| compound | symmetry | system | functional | mean atomic volume [Å³ per atom] | observed |
|---|---|---|---|---|---|
| NaBC | P63/mmc | +1.5% biaxial strain in the (0001) plane | PET-OMat-S (machine-learned potential) | 9.9 | - |
| SrCa3Ag6In2 | R3m | - | N12 | 23.3 | - |
| Fe2NiSn | F-43m | - | r2SCAN-L | 13.5 | - |
| NbMoN | P31m | - | MACE-MPA-0 (machine-learned potential) | 13.0 | - |
| PtZn2 | P-3m1 | - | HSE06 | 15.0 | - |
| CaLaNi2Si4 | Amm2 | at 6 GPa | r2SCAN | 16.5 | - |
| LiHSe | Cc | -1.6% uniaxial strain along [001] | PET-OMat-S (machine-learned potential) | 18.5 | - |
| Zr4C2SbTe | P-6m2 | - | rVV10 | 18.6 | - |
| Ni3Ag2Bi | P-6m2 | - | SevenNet-0 (machine-learned potential) | 17.3 | - |
| YNiHgSn2 | I-4m2 | - | r2SCAN | 22.4 | - |
| Ag3Al5 | Cmm2 | - | EAM (force field) | 16.7 | - |
| B3P2Sb | Imm2 | - | r2SCAN | 13.5 | - |
| TaNiTi2 | P4/mmm | - | r2SCAN | 15.5 | - |
| Al3SbSe2 | Immm | at 0.5 GPa | PET-OMat-S (machine-learned potential) | 21.4 | - |
| NiSn | P63/mmc | +0.75% uniaxial strain along [0001] | WC | 16.8 | unstrained NiSn (P63/mmc): volume = 18.18 Å³/atom (diffraction) |
| LiIrS2 | R-3m | - | PBEsol | 15.7 | - |